Computed values

When KCaBiI6 [P312] is calculated with HSE12s, the calculated electronic band gap is 3.66 eV.

We ran r2SCAN on cubic perovskite SrRuO3 and found that its unit-cell parameter a is 3.938 angstrom, its ρ is 6.434 g/cc, its average nearest-neighbor distance is 2.132 angstrom and its average nearest-neighbor distance around Ru (CN = 6) is 1.969 angstrom. As measured, SrRuO3 (orthorhombic perovskite, Pnma) has a density of 6518 kg/m³.

When Mo_i^{0} in WMoS3Se [Cm, #8] (cell size N_atoms = 36) is calculated with r2SCAN+D3(BJ), the maximum host-atom displacement is 0.156 angstrom.

When a (001)-oriented surface of BaTeS3 [Pnma, #62] (slab thickness = 22.0 Å) is calculated with HSE06, the average nearest-neighbor distance is 2.534 angstrom, the geometric slab thickness excluding atomic radii is 20.93 angstrom and the shortest interatomic contact is 2.341 angstrom.

We ran BEEF-vdW on the (010) surface of Au2Al [Cmc21] (8.9 Å film) and found that its N(E) within ~0.2 eV of E_F is 0.378 states/eV per atom.

When SrHgAs2O7 [P-1] is calculated with r2SCAN, the unit-cell parameter a is 5.822 angstrom, the b-axis length is 7.292 angstrom and the length of lattice vector c is 7.544 angstrom. Experimentally, it has a = 5.805, b = 7.248, c = 7.524 Å (single crystal, single-crystal X-ray diffraction, on the paper's own axes).

When Sn_Zr (site 1 of 2) in BaSr3Zr4O12 [Pm, #6] (site fraction 1/8) is calculated with r2SCAN, the energy of substitution is 5.44 eV.

We ran r2SCAN on Y2CuAgSe4 [Pm] and found that its average nearest-neighbor distance around Cu (CN = 4) is 2.496 angstrom and its average nearest-neighbor distance around Ag (CN = 4) is 2.644 angstrom.

When TaNb3Ni16Al4 [P-43m] is calculated with r2SCAN, the ρ is 8.571 g/cc, the average nearest-neighbor distance is 2.472 angstrom, the unit-cell parameter a is 6.634 angstrom, the average nearest-neighbor distance around Nb (CN = 16) is 2.783 angstrom and the average nearest-neighbor distance around Ta (CN = 16) is 2.774 angstrom.

When a (10-10)-oriented surface of WCoGe [P-62m, #189] (slab thickness = 10.4 Å) is calculated with PBEsol (remark: doubtful: the cells may differ in a second way, such as a distortion that only some of them made, so their differences needn't come from the stated change), the net spin moment is 0.07 μ_B/atom.

We ran PBEsol on Pu2ZnGa3 [R-3m, #166] and found that its volume per atom is 18.2 A^3/atom.

We ran rev-vdW-DF2 on Vac_S^{0} (site 5 of 7) in TaSn3S7Se [P3m1, #156] (cell size N_atoms = 36) and found that its N(E) within ~0.4 eV of E_F is 0.181 states/eV per atom.